ordered In0.4Ga0.2Al0.4As(11-20) surface (#160), 8.3 Å film / DFT (PBEsol) / mean nearest-neighbour distance 2.493 Å / film thickness (nucleus to nucleus) 7.181 Å / shortest nearest-neighbor distance 2.429 Å
Bi2SSe2 (R-3m), sheet, 2 layers / r2SCAN+rVV10 / electron affinity (EA) 5.07 eV
MoSSe (#187), Sb_Se, under +2% of biaxial strain in the (0001) plane, 1 in 8 / r2SCAN+rVV10 (remark: doubtful) / total spin magnetic moment of the cell 0.917 Bohr magnetons
NiAl2 (Immm), (001) surface, 4.0 Å film / DFT (LDA) / E_surf 1.78 J m⁻²
ordered In0.2Ga0.8As0.8Sb0.2(11-20) surface (#160), 4.1 Å film / PBE+D3(BJ) / theoretical direct band gap 1.668 eV
In2AlAsSb2 (P3m1), S substituting for Sb (next to 1 Al and 3 In), 1 in 8 / DFT (r2SCAN) / ΔE_sub -0.47 eV
ScNbGa2(110) surface (#123), 4.1 Å film / DFT (PBEsol) / E_vac − EF 3.70 eV
Ta3N5 (Cmcm) / DFT (PBEsol) / atomic volume 12.7 Å³/atom; vs experiment: volume = 12.73 Å³/atom (diffraction)
orthorhombic tridymite (SiO2) (C2221), (110) surface, 13.1 Å film / HSE06@PBE / theoretical band-gap energy 3.59 eV; vs experiment: bulk SiO2 (amorphous, fused silica): band gap = 9.0 eV (298 K)
ordered Cs0.5Rb0.5H (#123) / HSE06@PBE / theoretical band-gap energy 2.98 eV
beta-tin(IV) nitride(0001) surface (#176), 6.9 Å film / DFT (r2SCAN) / E_surf 1.78 J m⁻²
RuIrSi2 (#123) / DFT (r2SCAN) / atomic volume 12.8 Å³/atom
CuGaSeTe(010) surface (#9), 8.3 Å film / RPBE (remark: doubtful: it includes the strain energy of another functional's geometry) / E_surf 0.22 J m⁻²
scandium tantalate (#119) / mBJ (remark: doubtful) / CBM effective mass 0.64 mₑ
Ti2CuAl(110) surface (#47), 4.6 Å film / DFT (r2SCAN) / E_vac − EF 4.60 eV
ordered NiGe0.5Si0.5 (#11) / DFT (PBEsol) (remark: without LO-TO splitting) / maximum zone-center phonon frequency (no LO-TO splitting) 389 cm⁻¹
NbMnSi (#189), Ga_Si (next to 6 Mn and 3 Nb), 16.7% Ga / WC / N(E) within ~0.4 eV of EF 0.762 states/eV per atom / spin polarisation in the vicinity of the Fermi level 19.81 % / total spin magnetic moment of the cell 2.817 Bohr magnetons / maximum atom-resolved spin moment 0.546 Bohr magnetons
Ca4P2O (I4/mmm), (100) surface, 4.5 Å film / r2SCAN+rVV10 / electron affinity (EA) 1.89 eV
Ni3Sn2Sb2 (#12) / DFT (r2SCAN) / N(E) within ~0.2 eV of EF 0.368 states/eV per atom
ordered Al0.25In0.25Ga0.5As (#111) / GW (G₀W₀@PBE) / theoretical band-gap energy 1.15 eV
L11 PtPd (#166) / DFT (r2SCAN) (remark: doubtful) / N(E) within ~0.4 eV of EF 1.480 states/eV per atom
Mo2Co2Ni (I4/mmm) / PET-OMat-S (machine-learned potential) / B0 222 GPa
NbWTe4 (#8) / PBE+D3(BJ) / average layer-to-layer distance 6.651 Å
Cr5NbC6 (#47) / PET-OMat-S (machine-learned potential) / formation energy 0.07 eV per atom
HfSi5C4Ge2 (#25) / LAK / N(E) within ~0.4 eV of EF 0.150 states/eV per atom
ordered Mg0.5Zn0.5O(110) surface (#123), 8.5 Å film / SevenNet-0 (machine-learned potential) / E_surf 0.72 J m⁻²
rock-salt lanthanum antimonide(110) surface (#225), 11.4 Å film / DFT (PBE) / E_vac − EF 3.54 eV
Co3NiSiGe (#6) / DFT (PBE) / a-axis length 4.998 Å / unit-cell parameter b 3.754 Å / c lattice constant 7.182 Å / conventional unit cell angle β 90.68 degrees
Cu2WS2Se2 (#42), 2D form, 1 layer / PBE+D3(BJ) / energy of cleavage 0.43 J m⁻²
ordered W0.5Mo0.5N (#25) / TPSS / N(E) within ~0.4 eV of EF 0.539 states/eV per atom
anatase-type zirconium dioxide(001) surface (#141), 16.2 Å film / HSE06@PBE / electron affinity (EA) 2.11 eV; vs experiment: ZrO2 (phase not stated): electron affinity = 2.4 eV
ZrNb3C2N2 (#156), V_N× (next to 6 Nb), 32-atom cell, from the pure elements / DFT (r2SCAN) / defect formation energy 2.34 eV